Computed values

[PBEsol] gallium orthoarsenate (space group I-4, No. 82): average volume per atom = 16 Å³/atom [experimental value: GaAsO4 (P3121): volume 13.61 Å³/atom (173 K, diffraction)]
[r2SCAN] TaTiGe (space group I4/mmm): average volume per atom = 16 Å³/atom